Calculated properties

trigonal SnSi5C6 [No. 156], under biaxial strain of +2.25% in the (0001) plane by GFN1-xTB (tight binding) -> theoretical direct gap Eg,dir 2.624 eV
BaSrZr2O6 [Pmm2] by rigid-ion Morse (force field) (remark: doubtful) -> lowest zone-centre optic mode frequency (negative when imaginary) 75.84 cm-1
monoclinic RhCu2Al [No. 10], lattice parameters set to NiCu2Al values by PBEsol -> density of states N(E) averaged over approximately EF ± 0.2 eV 0.382 states/eV per atom, average electron speed at the Fermi level 5.665 10⁵ m/s
tetragonal PdHgPb4 [No. 97], +2% [001] uniaxial strain, lateral dimensions fixed by WC -> density of states N(E) averaged over approximately EF ± 0.2 eV 0.415 states/eV per atom
orthorhombic ordered AlAs0.5Sb0.5 [No. 31] by PBE -> theoretical direct gap Eg,dir 0.976 eV
TiN by optB88-vdW -> average volume per atom 10 Å^3/atom [observed: volume = 9.49 Å³/atom (diffraction)]
orthorhombic ScTaO2 [No. 58], under biaxial strain of -0.5% in the (100) plane by MACE-MPA-0 (machine-learned potential) (remark: doubtful: it relaxed to a cell whose proportions differ from the given one's by over 8%) -> average volume per atom 11 Å^3/atom
PbSe [Fm-3m], at 4 GPa by r2SCAN -> Voigt–Reuss–Hill shear modulus 33.54 GPa, VRH Young's modulus 86.50 GPa, single-crystal elastic constant C11 172.7 GPa, single-crystal elastic constant C12 16.45 GPa, single-crystal elastic constant C44 17.47 GPa [observed: PbSe (Fm-3m) at ambient pressure: shear modulus = 25.4 GPa, C44 = 15.9 GPa (300 K); PbSe (clausthalite, Fm-3m) at ambient pressure: Young's modulus = 66.9 GPa; PbSe (cubic, Fm-3m) at ambient pressure: C12 = 19 GPa; PbSe (rock salt, Fm-3m) at ambient pressure: C11 = 123.7 GPa (298 K)]
RuFe2Pd [P4/mmm] by PBE (remark: doubtful) -> density of states N(E) averaged over approximately EF ± 0.4 eV 1.250 states/eV per atom, maximum local spin moment 2.852 μ_B
monoclinic Ga3V3N8 [No. 6], +1.5% uniaxial strain parallel to [001] by PBEsol -> average volume per atom 13 Å^3/atom
monoclinic Ga2AlBP4 [No. 6], under biaxial strain of -3% in the (001) plane by RPBE+D3 -> strain energy per atom 22.57 meV/atom, mean in-plane stress σ∥ (positive = tensile) -6.764 GPa
chalcopyrite BeGeP2, -1.5% uniaxial strain parallel to [001] by RPBE -> theoretical direct gap Eg,dir 1.269 eV